| Compound | Space group | Case | Functional | Remark | Result | lab value |
|---|---|---|---|---|---|---|
| BaSrTi2O6 | P4mm | +1.6% uniaxial strain along [110], other dimensions held | rigid-ion Morse (force field) | doubtful | energy relative to the unstrained structure 3.002 meV atom⁻¹; uniaxial tensile stress (negative in compression) 4.747 GPa | - |
| tetragonal PbTiO3 | P4mm, No. 99 | -1.5% uniaxial strain along [001] | GLLB-SC | - | calculated VBM–CBM gap 3.1 eV | - |
| YScIn2N4 | Cm | +2% biaxial strain in the (100) plane | GGA-PBE | - | calculated VBM–CBM gap 0.9 eV | - |
| L10 TiRh | - | -1% biaxial strain in the (110) plane | revTPSS | - | DOS near E_F (about ±0.2 eV) 1.190 states/eV per atom; average electron speed at the Fermi level 3.661 10⁵ m/s; energy relative to the unstrained structure 2.641 meV atom⁻¹; average in-plane normal stress (+ tensile, − compressive) -2.630 GPa | - |
| CuAl2-type CrSb2 | - | spins alternating (001) planes | MS2 | - | calculated VBM–CBM gap 0.0 eV | CrSb2 (Pnnm): band gap = 0.16 eV (300 to 550 K, thermal gap, resistivity versus temperature) |
| HfTiO4 | Pmc21 | -1.5% biaxial strain in the (100) plane | r²SCAN+D3(BJ)-ATM | - | effective mass of electrons 1.54 m_e | - |
| La3YO6 | Cm | -1% biaxial strain in the (001) plane | GGA-PBEsol | - | longest center-to-vertex distance in the Y coordination polyhedron 2.704 Å; out-of-plane strain ε_⊥ for the (001) orientation 0.541 % | - |
| NaLiSe | F-43m, No. 216 | -0.75% biaxial strain in the (001) plane | PBE0@PBE | - | calculated lowest direct bandgap 4.071 eV | - |
| WSSe | - | 2D slab | WC | doubtful | IP 5.9 eV | - |
| α-Zn3P2 | - | +1.6% biaxial strain in the (001) plane, other dimensions held | GGA-PBE | doubtful: the gap is so narrow that the bands may be inverted | hole effective mass m_h* harmonically averaged over directions 0.188 m_e | - |
| ZrSiC2 | R3m | at 7.5 GPa | GGA-PBEsol | - | hole effective mass m_h* harmonically averaged over directions 0.838 m_e | - |
| Y2Sc2AlInN6 | P2/m, No. 10 | - | r²SCAN | - | calculated lowest direct bandgap 1.301 eV | - |
| vaterite CaCO3 (Ama2 model) | - | at 5 GPa | GGA-PBE | - | atomic volume 12 A^3/atom | CaCO3 (Ama2) at ambient pressure: volume = 12.22 Å³/atom (diffraction) |
| NaAg2Br2I | P3m1 | +1% biaxial strain in the (11-20) plane | GGA-PBEsol | - | atomic volume 26 A^3/atom | - |
| CdSnPbCl6 | P312, No. 149 | - | GGA-PBEsol | - | E_f -1.1 eV atom⁻¹ | - |
| rutile WO2 | P4_2/mnm, No. 136 | +2.4% biaxial strain in the (001) plane | PET-OMAD-S (machine-learned potential) | - | energy relative to the unstrained structure 23.11 meV atom⁻¹; average in-plane normal stress (+ tensile, − compressive) 14.16 GPa | - |